How well do first-principles methods describe half-Heusler ZrCoSb?

Lattice constant a. Calculations give 6.044 Å with r2SCANh, 6.032 Å with vdW-DF-cx, 6.065 Å with r²SCAN, 5.999 Å with revPBE+D3, 5.974 Å with DFT-LDA, 6.047 Å with r2SCAN+rVV10, 6.029 Å with HSE, 6.155 Å with LAK, 6.091 Å with PBE+U, 6.024 Å with GGA-PBEsol, 6.097 Å with GGA-PBE, 6.028 Å with PBE0, 6.066 Å with rev-vdW-DF2 and 6.093 Å with optB88-vdW. In the lab it is 6.068 Å (half-Heusler) and 6.074 Å (300 K, powder XRD).

Bulk modulus. Calculations give 155 GPa with PBE0, 130 GPa with revPBE, 152 GPa with revPBE+D3, 147 GPa with OFR2, 132 GPa with LAK, 136 GPa with GGA-PBE, 163 GPa with HSEsol, 147 GPa with MS2, 146 GPa with r²SCAN, 160 GPa with DFT-LDA, 152 GPa with r2SCANh, 153 GPa with HSE, 150 GPa with GGA-PBEsol and 149 GPa with r2SCAN+D4. In the lab it is 135 GPa.

Lattice thermal conductivity at 300 K. Calculations give 25.85 W/(m K) with Boltzmann equation in r2SCAN, 25.97 W/(m K) with r²SCAN, 20.82 W/(m K) with PET-OMat-S (machine-learned potential) and 23.75 W/(m K) with GGA-PBEsol. Measurements give 21 W/(m K) (thermal conductivity, polycrystal, 300 K) and 19 W/(m K) (thermal conductivity, polycrystal, 295 K).

Young's modulus. Calculations give 214.3 GPa with GGA-PBEsol, 220 GPa with MS2, 225 GPa with DFT-LDA, 204 GPa with optB86b-vdW, 198 GPa with PBE+U, 216 GPa with PBE+D3, 199 GPa with B3LYP, 225 GPa with revPBE+D3, 191 GPa with revPBE, 230 GPa with PBE0, 192 GPa with BEEF-vdW, 227 GPa with HSE, 216 GPa with r²SCAN and 197 GPa with GGA-PBE. Experiment gives 207 GPa (sound velocities) and 201 GPa.

Thermal expansion at 300 K. Calculations give 8 10⁻⁶/K with r²SCAN, 7.8 10⁻⁶/K with r2SCAN, quasi-harmonic to first order, 7.544 10⁻⁶/K with GGA-PBEsol and 8 10⁻⁶/K with r2SCAN, fully quasi-harmonic. In the lab it is 8.8 10⁻⁶/K (polycrystal, 96% dense, 300 to 1073 K, push-rod dilatometer) and 7.5 10⁻⁶/K (powder, 300 to 1073 K, high-temperature XRD in He).

Longitudinal speed of sound. Calculations give 5.62 km/s with vdW-DF-cx, 5.42 km/s with rVV10, 5.74 km/s with r2SCAN+D3, 5.49 km/s with GGA-PBE, 5.68 km/s with r²SCAN, 5.23 km/s with BLYP, 5.5 km/s with PBE+U, 5.64 km/s with OFR2, 5.64 km/s with PBE+D3, 5.4 km/s with RPBE, 5.42 km/s with revPBE, 5.55 km/s with optB86b-vdW, 5.73 km/s with DFT-LDA and 5.646 km/s with GGA-PBEsol. Experiment gives 5.545 km/s (polycrystal, 96% dense, ultrasonic pulse-echo), 5.54 km/s (give or take 0.39, at room temperature, by ultrasonic pulse-echo, on a polycrystal) and 5.488 km/s (half-Heusler, ceramic).